First-principles data

NbAs (niobium monoarsenide) (No. 109) by DFT-HSE06 → volume 17.2 Å³/atom; vs experimental value: volume 17.39 Å³/atom (diffraction)
ordered ZnSe0.75Te0.25 (No. 8) by DFT-r2SCAN → volume 24.2 Å³/atom
PbSe2 (I4/mcm) by r²SCAN+rVV10 → volume 26.6 Å³/atom
BaCaCu2Si2 (P-3m1) by PBEsol+D3 → volume 21.2 Å³/atom